{"compound": "GaIn2As2Sb", "space_group": "Cm", "method": "PET-OMat-S+D3(BJ) (machine-learned potential)", "isotropic shear modulus μ (Hill approximation) [GPa]": 25.63, "Young's modulus (Voigt–Reuss–Hill average) [GPa]": 66.01, "Poisson's ratio (Voigt–Reuss–Hill average)": 0.288, "empirical-model Hv [GPa]": 3.870, "longitudinal wave speed c_L in a polycrystal [km s⁻¹]": 3.942, "polycrystalline transverse sound velocity [km s⁻¹]": 2.152}
{"compound": "zinc-blende gallium nitride", "method": "revPBE", "isotropic shear modulus μ (Hill approximation) [GPa]": 95.51, "Young's modulus (Voigt–Reuss–Hill average) [GPa]": 242.3, "elastic tensor component C11 [GPa]": 249.9, "elastic tensor component C12 [GPa]": 136.9, "elastic tensor component C44 [GPa]": 135.8, "Poisson's ratio (Voigt–Reuss–Hill average)": 0.269, "experimental value": "C11 = 285 GPa (4.7 K, picosecond acoustics); GaN (F-43m): Young's modulus = 293 GPa (film, Berkovich nanoindentation), C12 = 149 GPa (film, 515 nm, 295 K, surface Brillouin scattering), C44 = 157.7 GPa (film, 515 nm, 295 K, surface Brillouin scattering); GaN (hexagonal, P63mc): shear modulus = 121 GPa (Voigt average of measured single-crystal stiffnesses); GaN (wurtzite, P63mc): Poisson's ratio = 0.23"}
{"compound": "Tl3NSeS2", "space_group": "Cm", "method": "PET-MAD-S 1.6 (machine-learned potential)", "remark": "doubtful: it relaxed to a cell whose proportions differ from the given one's by over 8%", "isotropic shear modulus μ (Hill approximation) [GPa]": 6.99, "Young's modulus (Voigt–Reuss–Hill average) [GPa]": 19.03, "highest zone-center phonon frequency of the computed cell [cm⁻¹]": 659.4, "mixing energy relative to Tl3NSe3 and Tl3NS3 in the R3m structure [meV/atom]": -2.866, "Poisson's ratio (Voigt–Reuss–Hill average)": 0.361, "longitudinal wave speed c_L in a polycrystal [km s⁻¹]": 2.087}
{"compound": "Ta3Nb4VC5N3", "space_group": "Cm", "method": "MACE-MPA-0 (machine-learned potential)", "isotropic shear modulus μ (Hill approximation) [GPa]": 90.19, "Young's modulus (Voigt–Reuss–Hill average) [GPa]": 245.5, "highest zone-center phonon frequency of the computed cell [cm⁻¹]": 548.8, "mixing energy relative to Ta3Nb4VN8 and Ta3Nb4VC8 in the Cm structure [meV/atom]": 41.63, "Poisson's ratio (Voigt–Reuss–Hill average)": 0.361, "longitudinal wave speed c_L in a polycrystal [km s⁻¹]": 6.471}
{"compound": "SnNiAg2", "space_group": "Pmn21", "method": "SevenNet-l3i5 (machine-learned potential)", "isotropic shear modulus μ (Hill approximation) [GPa]": 19.48, "Young's modulus (Voigt–Reuss–Hill average) [GPa]": 55.01}
{"compound": "Sc2TaNbO8", "space_group": "P2", "method": "MACE-MPA-0 (machine-learned potential)", "isotropic shear modulus μ (Hill approximation) [GPa]": 65.39, "Young's modulus (Voigt–Reuss–Hill average) [GPa]": 172.9, "Poisson's ratio (Voigt–Reuss–Hill average)": 0.322, "longitudinal wave speed c_L in a polycrystal [km s⁻¹]": 6.637, "polycrystalline transverse sound velocity [km s⁻¹]": 3.398, "Θ_D (elastic) [K]": 494.8}
{"compound": "In7As6Sb", "space_group": "I-4m2", "method": "DFT (PBEsol)", "isotropic shear modulus μ (Hill approximation) [GPa]": 24.80, "Young's modulus (Voigt–Reuss–Hill average) [GPa]": 64.42, "elastic tensor component C11 [GPa]": 91.68, "elastic tensor component C12 [GPa]": 26.82, "elastic tensor component C13 [GPa]": 42.42}
{"compound": "rock-salt CaSe", "space_group": "Fm-3m", "method": "PET-MAD-S 1.6+D3(BJ) (machine-learned potential)", "isotropic shear modulus μ (Hill approximation) [GPa]": 35.68, "Young's modulus (Voigt–Reuss–Hill average) [GPa]": 87.10, "elastic tensor component C11 [GPa]": 119.7, "elastic tensor component C12 [GPa]": 18.08, "elastic tensor component C44 [GPa]": 28.07, "Poisson's ratio (Voigt–Reuss–Hill average)": 0.221}
{"compound": "Ta2Nb2MoWP6", "space_group": "Amm2", "method": "SevenNet-0 (machine-learned potential)", "isotropic shear modulus μ (Hill approximation) [GPa]": 69.77, "Young's modulus (Voigt–Reuss–Hill average) [GPa]": 187.2, "highest zone-center phonon frequency of the computed cell [cm⁻¹]": 375.8, "mixing energy relative to TaNbMoP3 and TaNbWP3 in the Amm2 structure [meV/atom]": -2.040, "Poisson's ratio (Voigt–Reuss–Hill average)": 0.341, "longitudinal wave speed c_L in a polycrystal [km s⁻¹]": 5.648}
{"compound": "In3ScO6", "space_group": "R3", "method": "DFT (PBE)", "isotropic shear modulus μ (Hill approximation) [GPa]": 63.06, "Young's modulus (Voigt–Reuss–Hill average) [GPa]": 166.7, "highest zone-center phonon frequency of the computed cell [cm⁻¹]": 583.0, "mixing energy relative to In2O3 and Sc2O3 in the R-3c structure [meV/atom]": 13.52, "Poisson's ratio (Voigt–Reuss–Hill average)": 0.322, "longitudinal wave speed c_L in a polycrystal [km s⁻¹]": 6.203}
{"compound": "LaLu", "space_group": "P-6m2", "method": "PET-OMat-S (machine-learned potential)", "isotropic shear modulus μ (Hill approximation) [GPa]": 19.51, "Young's modulus (Voigt–Reuss–Hill average) [GPa]": 48.96, "elastic tensor component C11 [GPa]": 58.32, "elastic tensor component C12 [GPa]": 20.65, "elastic tensor component C13 [GPa]": 19.33, "elastic tensor component C33 [GPa]": 64.64}
{"compound": "ZnSrBaTeO6", "space_group": "F-43m", "method": "MACE-MPA-0 (machine-learned potential)", "isotropic shear modulus μ (Hill approximation) [GPa]": 50.90, "Young's modulus (Voigt–Reuss–Hill average) [GPa]": 132.0, "highest zone-center phonon frequency of the computed cell [cm⁻¹]": 676.8, "Poisson's ratio (Voigt–Reuss–Hill average)": 0.297, "longitudinal wave speed c_L in a polycrystal [km s⁻¹]": 5.320, "polycrystalline transverse sound velocity [km s⁻¹]": 2.860}
{"compound": "Mo3CrC2N2", "space_group": "P-6m2", "method": "SevenNet-l3i5 (machine-learned potential)", "isotropic shear modulus μ (Hill approximation) [GPa]": 98.20, "Young's modulus (Voigt–Reuss–Hill average) [GPa]": 269.8, "elastic tensor component C11 [GPa]": 505.4, "elastic tensor component C12 [GPa]": 279.7, "elastic tensor component C13 [GPa]": 232.9, "elastic tensor component C33 [GPa]": 733.0}
{"compound": "MoNb2TaAs8", "space_group": "Cm", "method": "PET-OMAD-S (machine-learned potential)", "isotropic shear modulus μ (Hill approximation) [GPa]": 77.54, "Young's modulus (Voigt–Reuss–Hill average) [GPa]": 194.5, "Poisson's ratio (Voigt–Reuss–Hill average)": 0.254}
{"compound": "WGeSi", "space_group": "Fmm2", "method": "MACE-MPA-0 (machine-learned potential)", "isotropic shear modulus μ (Hill approximation) [GPa]": 157.4, "Young's modulus (Voigt–Reuss–Hill average) [GPa]": 383.7, "Poisson's ratio (Voigt–Reuss–Hill average)": 0.219, "longitudinal wave speed c_L in a polycrystal [km s⁻¹]": 6.316, "polycrystalline transverse sound velocity [km s⁻¹]": 3.789, "Θ_D (elastic) [K]": 513.3}
{"compound": "zinc-blende InSb", "space_group": "F-43m", "method": "revPBE+D3(BJ)", "remark": "doubtful", "isotropic shear modulus μ (Hill approximation) [GPa]": 15.36, "Young's modulus (Voigt–Reuss–Hill average) [GPa]": 41.35, "elastic tensor component C11 [GPa]": 59.43, "elastic tensor component C12 [GPa]": 37.57, "elastic tensor component C44 [GPa]": 19.29, "Poisson's ratio (Voigt–Reuss–Hill average)": 0.346, "experimental value": "shear modulus = 22.1 GPa (isotropic average of measured elastic constants), Young's modulus = 61.9 GPa (zincblende, isotropic polycrystal average), C11 = 67.2 GPa (ZnS type, single crystal, adiabatic), C12 = 36.5 GPa (single crystal, 298 K, adiabatic), C44 = 30.2 GPa (cubic, single crystal, 298 K), Poisson's ratio = 0.27 (sphalerite)"}
{"compound": "ordered AlP0.4As0.6", "space_group": "I-4m2", "method": "PET-MAD-S 1.6+D3(BJ) (machine-learned potential)", "isotropic shear modulus μ (Hill approximation) [GPa]": 43.08, "Young's modulus (Voigt–Reuss–Hill average) [GPa]": 108.3, "elastic tensor component C11 [GPa]": 140.6, "elastic tensor component C12 [GPa]": 26.84, "elastic tensor component C13 [GPa]": 55.45, "elastic tensor component C33 [GPa]": 112.5}
{"compound": "ordered SnPb3Se2.5TeS0.5", "space_group": "Pm", "method": "PET-OMat-S (machine-learned potential)", "isotropic shear modulus μ (Hill approximation) [GPa]": 15.38, "Young's modulus (Voigt–Reuss–Hill average) [GPa]": 39.79, "highest zone-center phonon frequency of the computed cell [cm⁻¹]": 180.9, "mixing energy relative to Sn2Pb6Se5Te3 and Sn2Pb6Se5S3 in the Pm structure [meV/atom]": 9.061}
{"compound": "In2B2AsP3", "space_group": "Pm", "method": "MACE-MPA-0+D3(BJ) (machine-learned potential)", "isotropic shear modulus μ (Hill approximation) [GPa]": 24.62, "Young's modulus (Voigt–Reuss–Hill average) [GPa]": 66.75, "Poisson's ratio (Voigt–Reuss–Hill average)": 0.356, "empirical-model Hv [GPa]": 3.717}
{"compound": "ordered Sc0.5Al0.25Ga0.25N", "space_group": "Cm", "method": "PET-MAD-S 1.6 (machine-learned potential)", "isotropic shear modulus μ (Hill approximation) [GPa]": 143.9, "Young's modulus (Voigt–Reuss–Hill average) [GPa]": 350.9, "highest zone-center phonon frequency of the computed cell [cm⁻¹]": 706.1, "mixing energy relative to ScAlN2 and ScGaN2 in the C2/m structure [meV/atom]": 3.011, "Poisson's ratio (Voigt–Reuss–Hill average)": 0.220, "longitudinal wave speed c_L in a polycrystal [km s⁻¹]": 8.977}
{"compound": "ordered Ba0.5Sr0.5FCl", "space_group": "Imma", "method": "SevenNet-l3i5+D3(BJ) (machine-learned potential)", "isotropic shear modulus μ (Hill approximation) [GPa]": 19.28, "Young's modulus (Voigt–Reuss–Hill average) [GPa]": 50.79, "highest zone-center phonon frequency of the computed cell [cm⁻¹]": 309.2, "mixing energy relative to BaFCl and SrFCl in the P4/nmm structure [meV/atom]": 12.25, "Poisson's ratio (Voigt–Reuss–Hill average)": 0.317, "longitudinal wave speed c_L in a polycrystal [km s⁻¹]": 4.117}
{"compound": "Si5C3Ge2", "space_group": "Cm", "method": "MACE-MPA-0 (machine-learned potential)", "isotropic shear modulus μ (Hill approximation) [GPa]": 50.02, "Young's modulus (Voigt–Reuss–Hill average) [GPa]": 133.2, "Poisson's ratio (Voigt–Reuss–Hill average)": 0.332, "empirical-model Hv [GPa]": 7.553}
{"compound": "ordered Bi2Te0.5Se0.5", "space_group": "P-3m1", "method": "PET-OMat-S (machine-learned potential)", "isotropic shear modulus μ (Hill approximation) [GPa]": 11.53, "Young's modulus (Voigt–Reuss–Hill average) [GPa]": 31.52, "elastic tensor component C11 [GPa]": 58.76, "elastic tensor component C12 [GPa]": 29.67, "elastic tensor component C13 [GPa]": 31.30, "elastic tensor component C33 [GPa]": 54.99}
{"compound": "copper gallium sulfide", "space_group": "P3m1", "method": "MACE-MPA-0 (machine-learned potential)", "isotropic shear modulus μ (Hill approximation) [GPa]": 25.00, "Young's modulus (Voigt–Reuss–Hill average) [GPa]": 66.70, "elastic tensor component C11 [GPa]": 106.2, "elastic tensor component C12 [GPa]": 56.60, "elastic tensor component C13 [GPa]": 38.76, "elastic tensor component C33 [GPa]": 123.2}
{"compound": "CuAu-type In0.5Ga0.5P", "method": "GFN1-xTB (tight binding)", "isotropic shear modulus μ (Hill approximation) [GPa]": 32.53, "Young's modulus (Voigt–Reuss–Hill average) [GPa]": 84.90, "mixing energy relative to InP and GaP in the F-43m structure [meV/atom]": -126, "Poisson's ratio (Voigt–Reuss–Hill average)": 0.305, "longitudinal wave speed c_L in a polycrystal [km s⁻¹]": 5.223, "polycrystalline transverse sound velocity [km s⁻¹]": 2.767}
{"compound": "Al3CuNi", "space_group": "P3m1", "method": "MACE-MPA-0 (machine-learned potential)", "isotropic shear modulus μ (Hill approximation) [GPa]": 77.49, "Young's modulus (Voigt–Reuss–Hill average) [GPa]": 194.0, "elastic tensor component C11 [GPa]": 225.3, "elastic tensor component C12 [GPa]": 82.71, "elastic tensor component C13 [GPa]": 67.87, "elastic tensor component C33 [GPa]": 288.3}
{"compound": "Co3Ti3GeSi2", "space_group": "P-62m", "method": "PET-OMat-S (machine-learned potential)", "isotropic shear modulus μ (Hill approximation) [GPa]": 86.69, "Young's modulus (Voigt–Reuss–Hill average) [GPa]": 222.5, "elastic tensor component C11 [GPa]": 273.2, "elastic tensor component C12 [GPa]": 104.0, "elastic tensor component C13 [GPa]": 134.1, "elastic tensor component C33 [GPa]": 248.7}
{"compound": "In2Sc3YN6", "space_group": "Pmm2", "method": "PET-OMat-S (machine-learned potential)", "isotropic shear modulus μ (Hill approximation) [GPa]": 104.6, "Young's modulus (Voigt–Reuss–Hill average) [GPa]": 261.1}
{"compound": "ordered Sr0.5Ca0.5F2", "space_group": "P4/mmm", "method": "PBE+D3(BJ)", "isotropic shear modulus μ (Hill approximation) [GPa]": 34.33, "Young's modulus (Voigt–Reuss–Hill average) [GPa]": 89.01, "elastic tensor component C11 [GPa]": 118.2, "elastic tensor component C12 [GPa]": 55.76, "elastic tensor component C13 [GPa]": 42.25, "elastic tensor component C33 [GPa]": 138.8}
{"compound": "wolframite indium tantalate", "space_group": "P2/c", "method": "MACE-MPA-0 (machine-learned potential)", "isotropic shear modulus μ (Hill approximation) [GPa]": 65.05, "Young's modulus (Voigt–Reuss–Hill average) [GPa]": 172.4, "Poisson's ratio (Voigt–Reuss–Hill average)": 0.325, "longitudinal wave speed c_L in a polycrystal [km s⁻¹]": 5.619, "polycrystalline transverse sound velocity [km s⁻¹]": 2.862, "Θ_D (elastic) [K]": 411.0}
{"compound": "ordered GaP0.2As0.8", "space_group": "R3m", "method": "PET-OMat-S (machine-learned potential)", "isotropic shear modulus μ (Hill approximation) [GPa]": 39.83, "Young's modulus (Voigt–Reuss–Hill average) [GPa]": 98.60, "elastic tensor component C11 [GPa]": 122.6, "elastic tensor component C12 [GPa]": 36.42, "elastic tensor component C13 [GPa]": 28.85, "elastic tensor component C33 [GPa]": 130.9}
{"compound": "cubic niobium carbide", "method": "PET-OMat-S (machine-learned potential)", "isotropic shear modulus μ (Hill approximation) [GPa]": 149.9, "Young's modulus (Voigt–Reuss–Hill average) [GPa]": 382.3, "elastic tensor component C11 [GPa]": 582.2, "elastic tensor component C12 [GPa]": 134.3, "elastic tensor component C44 [GPa]": 114.0, "experimental value": "shear modulus = 188 GPa (B1, 300 K), Young's modulus = 580 GPa, C11 = 620 GPa (rock salt, single crystal), C12 = 200 GPa (rock salt, single crystal), C44 = 150 GPa (rock salt, single crystal)"}